First-principles data

tetragonal SrC2 (I4/mmm), -4.5% biaxial strain parallel to (001), zero out-of-plane strain by LAK => elastic strain energy 36.82 meV atom⁻¹, avg. in-plane stress (+ = tension) -7.388 GPa
BaAl2O4 (C2), -2.4% [001] uniaxial strain by PBEsol => average volume per atom 14.7 Å³ per atom [experiment: unstrained BaAl2O4 (P6322): volume 14.82 Å³/atom (diffraction)]